DFT results

When CoIn2TiO6 (R3) (+0.75% biaxial strain in the (0001) plane) is calculated with PBEsol, the magnetization M is 0.30 μ_B/atom.

When ScAgNiGa (P63mc, no. 186) is calculated with revTPSS, the D(E) averaged from about 0.2 eV below to about 0.2 eV above EF is 0.547 states/eV per atom.

When Ti3RuRh2 (P4/mmm) is calculated with PBEsol, the D(E) averaged from about 0.2 eV below to about 0.2 eV above EF is 1.014 states/eV per atom.

We ran SOGGA on Co10NiPtAl4 (Imm2, no. 44) (uniaxial [100] strain of -1.5%) and found that its magnetization M is 0.81 μ_B/atom.

We ran PET-OMat-S (machine-learned potential) on NaSr2Fe2N3 (C2/c, no. 15) (uniaxial [100] strain of -1.5%) and found that its cell volume per atom is 16.2 Å³/atom.

In experiments on unstrained ZnTe (F-43m), the density is 5.64 g/cm³ (300 K). In experiments on unstrained ZnTe (wurtzite, P63mc), a = 4.31, c = 7.09 Å (298 K). We ran HSE06 on wurtzite zinc telluride (P63mc, no. 186) (-1.5% isotropic strain within the (11-20) plane) and found that its lattice parameter a is 4.298 Å, its unit-cell parameter c is 7.021 Å, its density is 5.632 g/cc, its nearest-neighbor distance averaged over all atoms is 2.637 Å, its shortest Te–X distance (X in the first shell) is 2.637 Å and its first-shell Te bond distance (max.) is 2.650 Å.

When Bi5SiS4 (I4/m, no. 87) is calculated with LDA, the D(E) averaged from about 0.2 eV below to about 0.2 eV above EF is 0.587 states/eV per atom.

We ran MS-B86bl on Rb2CdGeSe4 (I-4, no. 82) and found that its median of the optical transition energies is 5.398 eV.

We ran PET-OMat-S (machine-learned potential) on Fe7Ni2 (P-3m1, no. 164) (+3.6% isotropic strain within the (0001) plane) and found that its cell volume per atom is 12.1 Å³/atom.

We ran r2SCAN+D3(BJ)-ATM on HgHfN2 (P3m1, no. 156) and found that its theoretical smallest direct gap is 0.574 eV.

We ran HSE06 on BaCaRuInO6 (F-43m, no. 216) (remark: not the ground state) and found that its theoretical band gap Eg is 2.39 eV.

We ran PET-MAD-S 1.6 (machine-learned potential) on Cs4Se2TeS3 (P1, no. 1) (P1 site ordering, fraction of unlike pairs = 75%) and found that its cell volume per atom is 38.4 Å³/atom.

When Zr6CN4O (C2, no. 5) (+3% (001) biaxial strain, out-of-plane dimension fixed) is calculated with r2SCAN, the nearest-neighbor distance averaged over all atoms is 2.286 Å, the shortest C–X distance (X in the first shell) is 2.262 Å and the first-shell C bond distance (max.) is 2.326 Å.

Measurements on C4H10N2O4 (P212121) find a = 5.593, b = 9.827, c = 11.808 Å (diffraction, on the paper's own axes). When C4H10N2O4 (P212121, no. 19) (-1.5% isotropic strain within the (001) plane) is calculated with HSE06+D3, the lattice parameter a is 5.515 Å, the lattice constant b is 9.383 Å, the unit-cell parameter c is 11.88 Å, the density is 1.622 g/cc, the nearest-neighbor distance averaged over all atoms is 1.092 Å and the shortest H–X distance (X in the first shell) is 0.976 Å.

When Hf2IrRhPd2Ga2 (P-4m2, no. 115) is calculated with r2SCAN, the density is 13.16 g/cc, the nearest-neighbor distance averaged over all atoms is 2.737 Å, the lattice parameter a is 4.429 Å, the unit-cell parameter c is 6.457 Å and the average Pd-site bond length (8 nearest neighbors) is 2.741 Å.

When La2Ni4AlSi3 (P-4m2) is calculated with PBEsol+SOC, the D(E) averaged from about 0.2 eV below to about 0.2 eV above EF is 0.720 states/eV per atom.